| Formula | Symmetry | Case | Functional | Remark | Result | observed |
|---|---|---|---|---|---|---|
| TiNbO4 | P-4m2 | on the lattice of TiGeO4 | SCAN | - | computed band gap 0.00 eV | - |
| Nb2Al2CN3 | Cmmm | on the lattice of Nb2V2CN3 | PBEsol | - | density of states within about 0.2 eV of the Fermi level 0.258 states/eV per atom | - |
| K2SnCl6 | Fm-3m | at 1 GPa | r2SCAN | - | computed band gap 2.89 eV | - |
| Ge2SSe | Pmn21 | - | rVV10 | - | hole mass (harmonic mean over directions) 0.372 m_e; shear modulus (Hill average) 16.49 GPa; Young's modulus (Hill average) 41.52 GPa; Poisson's ratio (Hill average) 0.259 | - |
| Sr2RuFeO6 | Fm-3m | - | HSE06 | - | magnetic moment 0.80 μB/atom | - |
| Sn5S2SeTe2 | I4mm | - | PBE | - | volume 29.7 Å³/atom | - |
| WMo2ReTe8 | Pmm2 | - | r2SCAN | - | density of states within about 0.4 eV of the Fermi level 0.215 states/eV per atom | - |
| fluorite-type PtAl2 | Fm-3m | - | SCAN | - | volume 16.8 Å³/atom | volume 17.20 Å³/atom (diffraction) |
| AlLuO3 | P-3m1 | - | PBE | - | volume 10.9 Å³/atom | - |
| Ta2Ru2CN3 | P3m1 | - | SCAN | - | computed band gap 0.00 eV | - |
| GeSc2Se2Te2 | Imm2 | -1% biaxial strain in the (001) plane | r2SCANh | - | computed band gap 0.93 eV | - |
| Al2PAs | F-43m | - | r2SCAN | - | electron effective mass 0.32 m_e | - |
| TiCoGa5 | P4/mmm | at 12 GPa | WC | - | density of states within about 0.2 eV of the Fermi level 0.374 states/eV per atom | - |
| Zn5S3SeTe | Imm2 | - | LDA | - | formation energy -0.75 eV/atom | - |
| Co3Ti2Si4 | P-3m1 | - | LDA | - | density of states within about 0.2 eV of the Fermi level 0.704 states/eV per atom | - |
| beta-FeB | - | spins ferromagnetic | PW91 | - | magnetic moment 0.58 μB/atom | FeB (FeB type, Pnma): saturation moment per atom 0.56 μB (bulk magnetic measurements) |
| orthorhombic LiInS2 | - | +0.75% shear strain between [100] and [010] | MACE-MPA-0 (machine-learned potential) | - | lowest optical phonon at the zone centre (negative if imaginary) 55.43 cm⁻¹ | - |
| Pt3Cd3Zn2 | Pmm2 | - | PBEsol | - | density of states within about 0.2 eV of the Fermi level 0.396 states/eV per atom | - |
| L10 CoNi | - | - | r2SCAN | - | bulk modulus 223 GPa | - |
| InAlS3 | Cm | - | B3LYP | - | computed band gap 2.33 eV | - |
| Na3V6N11 | P4bm | +2.4% biaxial strain in the (100) plane | r2SCAN | - | lattice constant c 5.219 Å; density 3.076 g/cm³; mean distance to the nearest neighbour 1.903 Å; shortest distance from N to its first shell of neighbours 1.756 Å; longest distance from N to its first shell of neighbours 1.878 Å; strain normal to the (100) plane -2.027 % | - |
| Sr2MgReO6 | Fm-3m | - | PET-OMat-S (machine-learned potential) | - | volume 12.7 Å³/atom | Sr2MgReO6 (I4/mmm): volume 12.30 Å³/atom (diffraction) |
| β-quartz SiO2 | - | - | PBEsol | - | lattice constant a 5.107 Å; lattice constant c 5.588 Å; density 2.372 g/cm³; mean distance to the nearest neighbour 1.625 Å | a = 5.01, c = 5.446 Å (β-quartz), density 2.53 g/cm³ (β-quartz, high-temperature phase) |
| NaCl-type CsH | - | - | PBEsol | - | volume 30.7 Å³/atom | volume 32.40 Å³/atom (diffraction) |
| TiW | Cmmm | -0.8% biaxial strain in the (010) plane | PBE | - | longest distance from W to its first shell of neighbours 2.777 Å; strain normal to the (010) plane 0.738 % | - |
| Mg10AlBi | C2 | - | SevenNet-0 (machine-learned potential) | - | bulk modulus 39 GPa | - |
| InLiSe | P4/mmm | - | MACE-MPA-0 (machine-learned potential) | - | formation energy -0.50 eV/atom | - |
| In5AlN6 | Cm | - | PBE | - | volume 15.4 Å³/atom | - |
| InSbSe2Te | R3m | +1% biaxial strain in the (0001) plane | MACE-MPA-0+D3(BJ) (machine-learned potential) | - | energy relative to the unstrained cell 1.066 meV/atom; mean in-plane stress, positive in tension 0.614 GPa | - |
| orthorhombic PtGe | - | -3.6% biaxial strain in the (001) plane, other dimensions held | PBEsol | - | density of states within about 0.2 eV of the Fermi level 0.224 states/eV per atom; energy relative to the unstrained cell 56.30 meV/atom; mean in-plane stress, positive in tension -16.80 GPa | - |
| rock salt InAs | Fm-3m | - | SCAN | doubtful: it includes the strain energy of another functional's geometry | formation energy -0.08 eV/atom | InAs (F-43m): formation enthalpy -59.99 kJ/mol, or -0.3109 eV/atom (298 K, tin solution calorimetry) |
| Ba2ZrPbO6 | Fm-3m | -1% biaxial strain in the (111) plane | PBE | - | volume 15.8 Å³/atom | - |